DFT results

formula	space group	case	theory	remark	result	observed
AgPbBr₃	Pm	+2.4% equibiaxial strain in (001)	MACE-MPA-0 (machine-learned potential)	-	volume 39 Å^3/atom	-
PtSe2	Fd-3m	-	GFN1-xTB (tight binding)	-	volume 22 Å^3/atom	PtSe2 (P-3m1): volume 20.18 Å³/atom (diffraction)
Mo₃Rh₅	Amm2	-	r²SCAN-L	-	N(E) within ~0.4 eV of EF 0.832 states/eV per atom	-
Cu₂TeI₂Br₄	P-1	-	vdW-DF2	-	enthalpy of formation -0.5 eV per atom	-
IrPtSn₄	P4/mmm	-	SG4	-	enthalpy of formation -0.5 eV per atom	-
NiAs-type AlAs	P63/mmc	+2% uniaxial strain along [0001]	GFN1-xTB (tight binding)	doubtful: it relaxed to a cell whose proportions differ from the given one's by over 8%	lowest zone-center optical phonon frequency (negative if imaginary) 106.8 cm⁻¹	-
Rh₃Sn	I4/mmm	-2% equibiaxial strain in (100)	SevenNet-l3i5 (machine-learned potential)	without LO-TO splitting	highest-frequency Γ mode without LO–TO splitting 193 cm⁻¹	-
Hf₂Ti₃N₄	P-3m1	-	vdW-DF-cx	-	theoretical bandgap 0.0 eV	-
Ti₂TaSn	Ama2	-	HSE06	-	N(E) within ~0.2 eV of EF 1.035 states/eV per atom	-
BeMn3Te4	P3m1	-	SevenNet-0 (machine-learned potential)	not the ground state; without LO-TO splitting	highest-frequency Γ mode without LO–TO splitting 418 cm⁻¹	-
Be₄Se₃O	P-43m	uniaxial strain ε = -2% along [110]	N12	-	lowest zone-center optical phonon frequency (negative if imaginary) 149.8 cm⁻¹; direction-averaged optical dielectric constant 5.921; static refractive index n(0) averaged over directions 2.433	-
TiFeIrZn	F-43m	-	PBEsol	-	magnetic moment 0.2 μB per atom	-